Calculated properties

InGa4Al2As7 (R3m) by MACE-MPA-0 (machine-learned potential) -> volume per atom 24.4 Å³/atom
polar orthorhombic hafnium(IV) oxide (#29), uniaxially strained by -1.5% along [001] by HSE06 -> volume per atom 11.0 Å³/atom [observed: unstrained HfO2 (P21/c): volume 11.53 Å³/atom (diffraction)]
Mo3CAs (Cmcm), +1% biaxial strain in the (001) plane by r2SCAN -> longest Mo bond length in the first coordination shell 2.135 Å, strain component in the direction normal to (001) -0.800 %
VPtAl (#194), (10-10)-layered antiferromagnetic order by r2SCAN -> volume per atom 14.9 Å³/atom
K2SnSeTe (#11) by HSE06 -> distance from selenium to the closest atom in its first coordination shell 2.581 Å, longest Se bond length in the first coordination shell 2.581 Å
Nb3Ni2 (#194) by PBEsol -> bulk modulus B0 180 GPa
In3Ga4P3Sb4 (#160), pressurized to 4 GPa by r2SCAN -> volume change -6.053 %
PtNi (#59), uniaxial strain ∥ [001]: +2%, transverse dimensions constant by PBEsol+DMFT -> long-time d-shell moment in the paramagnet (maximum over sites) 0.367 Bohr magnetons, max. d-shell μ_inst 1.063 Bohr magnetons, mass enhancement factor 1.768
MgZnSiAl2 (#107), uniaxially strained by +1% along [110] by PBEsol -> calculated Eg 0.00 eV
Mg3WN4 (#12) by HSE06 -> calculated Eg 3.00 eV
Sr4AuZn3 (#25), -1% biaxial strain parallel to (001) by PET-MAD-S 1.6 (machine-learned potential) -> E_strained − E_unstrained 0.411 meV/atom, mean biaxial stress (tension positive) -0.066 GPa
C7H3ClN2O2 (#2) by HSE06+D3 -> volume per atom 12.7 Å³/atom [observed: volume 12.91 Å³/atom (294 K, diffraction)]
Rh3Ni (#194) by r2SCAN-L (remark: doubtful: it includes the strain energy of another functional's geometry) -> ΔEf 0.06 eV/atom
Na5NpO6 (#12), +1.5% biaxial strain parallel to (100) by r2SCAN -> lattice constant a 5.756 Å, b-axis lattice constant 10.09 Å, lattice parameter c 5.798 Å, mass density 4.725 g/cm^3, average nearest-neighbour interatomic distance 2.172 Å, distance from oxygen to the closest atom in its first coordination shell 1.997 Å [observed: Na5NpO6 (C2/m): a = 5.829, b = 9.996, c = 5.758 Å (298 K, powder X-ray diffraction, on the paper's own axes)]
Te2O2SeS (#6), -1% biaxial strain parallel to (001) by r2SCAN+D3(BJ) -> volume per atom 19.4 Å³/atom
LaHO2 (P21/m) by PBEsol -> mass density 5.459 g/cm^3, average nearest-neighbour interatomic distance 1.680 Å, lattice constant a 4.407 Å, b-axis lattice constant 3.901 Å, lattice parameter c 6.367 Å, lattice parameter β (conventional cell) 107.2 ° [observed: density 5360 kg/m³ (monoclinic)]